DFT results

* corundum-type Ga<sub>2</sub>O<sub>3</sub>, +1% uniaxial strain along [0001]: GGA-PBEsol volume 9.7 Å³ per atom [lab value: unstrained Ga2O3 (C2/m): volume 10.44 Å³/atom (273 K, diffraction)]
* Zr<sub>3</sub>GeO<sub>8</sub> (No. 115): GGA-PBEsol hole mass (harmonic mean over directions) 1.277 m_e
* Ir<sub>3</sub>Al<sub>4</sub> (No. 12), on the lattice of Ni3Al4: GGA-PBE (remark: doubtful: a control may not isolate what it is meant to, or may not be quite as described) density of states at the Fermi level 0.389 states/eV per atom
* TaNb<sub>2</sub>WC<sub>2</sub> (No. 156), P3m1 order with 10% unlike pairs: GGA-PBE volume 13.7 Å³ per atom